{"formula": "Mn8Al3B6", "sg": "Cmmm", "case": "non-spin-polarized", "xc": "DFT-r2SCAN", "elastic shear modulus [GPa]": 143, "modulus of elasticity in tension [GPa]": 361}
{"formula": "RbKCl2F2", "sg": "I4mm", "xc": "r²SCAN+rVV10", "elastic shear modulus [GPa]": 10, "modulus of elasticity in tension [GPa]": 26}
{"formula": "CaHSeI", "sg": "C2/m", "xc": "r²SCAN+rVV10", "elastic shear modulus [GPa]": 10.1, "modulus of elasticity in tension [GPa]": 25.6}
{"formula": "CaTi3N4", "sg": "R-3m", "xc": "DFT-r2SCAN", "elastic shear modulus [GPa]": 171.6, "modulus of elasticity in tension [GPa]": 415}
{"formula": "Cs3Ta3O6(BO3)2", "sg": "P31m", "xc": "DFT-r2SCAN", "elastic shear modulus [GPa]": 72, "modulus of elasticity in tension [GPa]": 179}
{"formula": "HgHfO3", "sg": "R-3c", "xc": "DFT-r2SCAN", "elastic shear modulus [GPa]": 77.3, "modulus of elasticity in tension [GPa]": 204}
{"formula": "SrTiSiO5", "sg": "C2/c", "xc": "DFT-r2SCAN", "elastic shear modulus [GPa]": 61, "modulus of elasticity in tension [GPa]": 159}
{"formula": "TbFeC2", "sg": "Amm2", "xc": "DFT-r2SCAN", "elastic shear modulus [GPa]": 95.8, "modulus of elasticity in tension [GPa]": 239}
{"formula": "Ba2TbSbO6", "sg": "Fm-3m", "xc": "DFT-r2SCAN", "elastic shear modulus [GPa]": 86, "modulus of elasticity in tension [GPa]": 215}
{"formula": "sinoite (Si2ON2)", "xc": "DFT-r2SCAN", "elastic shear modulus [GPa]": 102, "modulus of elasticity in tension [GPa]": 244, "expt.": "shear modulus 92 GPa (ceramic, hot-pressed), Young's modulus 216.5 GPa (polycrystal, 100% dense, ultrasonic pulse-echo overlap and resonance)"}
{"formula": "PrPO4", "sg": "I41/a", "case": "non-spin-polarized", "xc": "r²SCAN+rVV10", "elastic shear modulus [GPa]": 57.9, "modulus of elasticity in tension [GPa]": 155, "expt.": "PrPO4 (P21/c): shear modulus 64 GPa (polycrystal), Young's modulus 164 GPa (polycrystal)"}
{"formula": "Cs2HgPdBr6", "sg": "I4/mmm", "xc": "r²SCAN+rVV10", "elastic shear modulus [GPa]": 10.1, "modulus of elasticity in tension [GPa]": 25.9}
{"formula": "Ca2HoSbO6", "sg": "Pc", "xc": "DFT-r2SCAN", "elastic shear modulus [GPa]": 67, "modulus of elasticity in tension [GPa]": 173}
{"formula": "YSF", "sg": "Pnma", "xc": "DFT-r2SCAN", "elastic shear modulus [GPa]": 53.2, "modulus of elasticity in tension [GPa]": 133}
{"formula": "Na2TeO3", "sg": "Cc", "xc": "DFT-r2SCAN", "elastic shear modulus [GPa]": 21.8, "modulus of elasticity in tension [GPa]": 54.9}
{"formula": "double perovskite Sr2ScTaO6", "sg": "P21/c", "xc": "DFT-r2SCAN", "elastic shear modulus [GPa]": 91, "modulus of elasticity in tension [GPa]": 231}
{"formula": "double perovskite Ba2MgWO6", "xc": "DFT-r2SCAN", "elastic shear modulus [GPa]": 82.1, "modulus of elasticity in tension [GPa]": 205}
{"formula": "Tl4BaI6", "sg": "I4/mmm", "xc": "r²SCAN+rVV10", "elastic shear modulus [GPa]": 9.1, "modulus of elasticity in tension [GPa]": 23.9}
{"formula": "Cr4ZnB4", "sg": "Immm", "xc": "DFT-r2SCAN", "elastic shear modulus [GPa]": 175.8, "modulus of elasticity in tension [GPa]": 411}
{"formula": "ZnBeF4", "sg": "I41/a", "xc": "DFT-r2SCAN", "elastic shear modulus [GPa]": 25.5, "modulus of elasticity in tension [GPa]": 69.2}
{"formula": "orthorhombic perovskite TbRhO3", "xc": "DFT-r2SCAN", "elastic shear modulus [GPa]": 78, "modulus of elasticity in tension [GPa]": 208}
{"formula": "Tl2(BH4)Br", "sg": "R3m", "xc": "r²SCAN+rVV10", "elastic shear modulus [GPa]": 7.3, "modulus of elasticity in tension [GPa]": 19.5}
{"formula": "NbNi5Ga4", "sg": "P63/mmc", "xc": "DFT-r2SCAN", "elastic shear modulus [GPa]": 58, "modulus of elasticity in tension [GPa]": 156}
{"formula": "Ca2BiVO6", "sg": "Cmc21", "xc": "DFT-r2SCAN", "elastic shear modulus [GPa]": 31.5, "modulus of elasticity in tension [GPa]": 82}